Al4PAs3 [Amm2, orthorhombic] by GFN1-xTB (tight binding) (remark: without LO-TO splitting) => highest zone-center phonon frequency 392 cm⁻¹
MgIn [P4/mmm] by AM05 (remark: without LO-TO splitting) => highest zone-center phonon frequency 214 cm⁻¹
rocksalt BaS, under uniaxial strain of +2% in the [110] direction by PW91 (remark: without LO-TO splitting) => highest zone-center phonon frequency 143 cm⁻¹ [experimental value: unstrained BaS (Fm-3m): highest zone-centre phonon 150 cm⁻¹ (infrared reflection TO mode)]
CoMnNi [P3m1] by SevenNet-0 (machine-learned potential) (remark: without LO-TO splitting) => highest zone-center phonon frequency 256 cm⁻¹
BaCaNb2O6 [Fm-3m, cubic] by DFT (PBEsol) (remark: without LO-TO splitting) => highest zone-center phonon frequency 753 cm⁻¹
Ni4In5Ga3 [P-43m, cubic] by MACE-MPA-0 (machine-learned potential) (remark: without LO-TO splitting) => highest zone-center phonon frequency 211 cm⁻¹
AuAgSn2 [P-3m1, trigonal] by PET-MAD-S 1.6 (machine-learned potential) (remark: without LO-TO splitting) => highest zone-center phonon frequency 170 cm⁻¹
Ni2AlAs [Pmn2_1, orthorhombic] by MACE-MPA-0 (machine-learned potential) (remark: without LO-TO splitting) => highest zone-center phonon frequency 313 cm⁻¹
diamond-cubic Ge [Fd-3m, cubic] by PET-OMat-S (machine-learned potential) (remark: without LO-TO splitting) => highest zone-center phonon frequency 277 cm⁻¹ [experimental value: highest zone-centre phonon 301 cm⁻¹ (diamond type, Raman scattering)]
Hf2ZrTiO8 [C222, orthorhombic], +1% (001) biaxial strain by PET-MAD-S 1.6+D3(BJ) (machine-learned potential) (remark: without LO-TO splitting) => highest zone-center phonon frequency 819 cm⁻¹
Eu4HgSnS6 [P-3m1, trigonal] by PET-OMat-S (machine-learned potential) (remark: without LO-TO splitting) => highest zone-center phonon frequency 228 cm⁻¹
GeSc2Se2Te2 [I-4m2] by PET-OMat-S (machine-learned potential) (remark: without LO-TO splitting) => highest zone-center phonon frequency 206 cm⁻¹
K2PtSeS [Pmmm] by PET-OMat-S (machine-learned potential) (remark: without LO-TO splitting) => highest zone-center phonon frequency 322 cm⁻¹
TaNbO4 [Cmmm, orthorhombic] by DFT (PBEsol) (remark: without LO-TO splitting) => highest zone-center phonon frequency 682 cm⁻¹
CuAu-ordered Ga2PAs, -2% (001) biaxial strain by DFT (PBE) (remark: without LO-TO splitting) => highest zone-center phonon frequency 350 cm⁻¹
AgCuAl2 [P-6m2], -1.5% biaxial strain in the (0001) plane, other dimensions held by DFT (PBEsol) (remark: without LO-TO splitting) => highest zone-center phonon frequency 304 cm⁻¹